Calculated properties

HSE06 predicts that wurtzite InSb has a calculated band gap of 0.27 eV. Experiment gives InSb (zinc blende, F-43m) a band gap of 0.24 eV.
HSE06 gives Cu2AgZn (P4/mmm) (remark: doubtful: it relaxed to a cell whose proportions differ from the given one's by over 8%) a calculated band gap of 0.00 eV.
mBJ predicts that ordered CsSi0.5Ge0.5H3 (Pm) (fixed Rb2SiGeH6 cell) has a calculated band gap of 2.90 eV.
HISS gives NiGeF6 (R-3) a calculated band gap of 7.53 eV.
PBEsol gives ordered CuAl0.5In0.5Se2 (I-4) a calculated band gap of 0.26 eV.
LDA predicts that Ba2Mg3Al (R-3m) has a calculated band gap of 0.00 eV.
HSE06 predicts that YScN2 (P3m1) has a calculated band gap of 0.94 eV.
HSE03 gives BaKAuF6 (C2) (fixed BaAgAuF6 cell) (remark: doubtful: this method may have relaxed the cell to another structure than the given one) a calculated band gap of 3.25 eV.
MVS predicts that MgYScHfO6 (R3) has a calculated band gap of 5.40 eV.
HSE06 gives BaPb3Se4 (Cmmm) (fixed SrPb3Se4 cell) a calculated band gap of 1.17 eV.
rev-vdW-DF2 predicts that ZrHfNbN3 (P3m1) has a calculated band gap of 0.00 eV.
DD-RSH-CAM gives GaTaO4 (Cmmm) ([010] axis strained uniaxially by +1%) a calculated band gap of 4.61 eV. In the lab, unstrained GaTaO4 (P2/c) shows a band gap of 4.61 eV (powder, diffuse reflectance).
DD-RSH-CAM+SOC predicts that ordered CuGa0.5Al0.5Te2 (I-4) has a calculated band gap of 1.50 eV. Experiment gives CuGa0.5Al0.5Te2 (alloy, I-42d) a band gap of 1.45 eV (nanostructure).
LDA gives ThCr2Si2-type LaCo2P2 (at 6 gigapascals) a calculated band gap of 0.00 eV. As measured, LaCo2P2 (I4/mmm) at ambient pressure has a band gap of 0 eV (a metal, no gap).
HISS+SOC predicts that BeZn4SeTe4 (R3m) has a calculated band gap of 1.83 eV.
HISS+SOC predicts that ordered BaSe0.25Te0.75 (Pmmm) (at 1.5 gigapascals) has a calculated band gap of 2.22 eV.